formula	symmetry	case	method	remark	result	experiment
Cu2ZnSnSe2S2	Fmm2	native zinc interstitial	r2SCAN, against HSE06's band edges	-	donor level below the CBM 0.21 eV; trap depth of the deepest defect level, relative to the nearest band edge 0.21 eV	-
CrB-type PrNi	-	-	DFT (r2SCAN)	-	formation enthalpy -0.24 eV atom⁻¹	formation enthalpy -56.2 kJ/mol (by direct synthesis calorimetry)
chalcopyrite CaGeN2	-	-	DD-r2SCANH with spin-orbit coupling	-	calculated energy band gap 4.64 eV	-
Mg7Hg8SnSi16As32	I-4	-	HSEsol	-	calculated density 5.27 g/cm3; signed distance to the hull of all other phases (positive above) 27 meV per atom	-
Bi2Zr4O11	C2/c	-	DFT (r2SCAN)	-	mean atomic volume 15.1 A^3/atom	-
In2SnTe	R3m	-	r2SCAN+rVV10	-	calculated density 5.48 g/cm3; signed distance to the hull of all other phases (positive above) 62 meV per atom; cohesive energy of the solid 2.97 eV atom⁻¹; DOS at the Fermi level 0.12 per eV per atom	-
ZrNb2Te6	P-31m	-	rev-vdW-DF2	-	mean atomic volume 27.3 A^3/atom	-
La2Pd4Cu3	C2/m	(001) slab	the study of adsorption in HSE06 (starting from r2SCAN's structures)	-	E_ads(H) from HSE06 -0.62 eV; HSE06 adsorption energy of CO -1.032 eV; ΔE_ads(H) − ΔE_ads(CO) (HSE06) 0.42 eV	-
HgNi7C32O32	R3	-	DD-r2SCANH with spin-orbit coupling	-	DD-r2SCANH minimum direct gap minus fundamental gap 0.00 eV	-
Ca2HfO4	Pbca	-	r2SCAN+rVV10	-	shear modulus of elasticity 67 GPa; E 174 GPa	-
Sb2SiTe4	R3m	-	the study of doping limits (r2SCAN+rVV10, against HSE06's band edges)	-	p-type doping limit relative to the valence band maximum 0.46 eV	-
Mg2CuZn	Fm-3m	-	DFT (r2SCAN)	-	shear modulus of elasticity 35 GPa; E 90 GPa	-
tetragonal Ta5Si3	-	-	DFT (r2SCAN)	+2.11 eV on another face	E_ads(H) − E_ads(N) (r2SCAN) 1.69 eV	-
inverse trirutile V2WO6	-	-	r2SCAN+U	-	mean atomic volume 10.7 A^3/atom	volume 10.54 Å³/atom (diffraction)
Ni18MnO20	I4/mmm	-	r2SCAN+U	-	highest magnetic moment on any atom 2.66 μB; Js 0.10 T; energetic preference for ferromagnetism over the lowest-lying alternative ordering -99 meV per magnetic atom	-
Hf4Zr3N8	C2/m	-	DFT (r2SCAN)	-	mean atomic volume 12.4 A^3/atom	-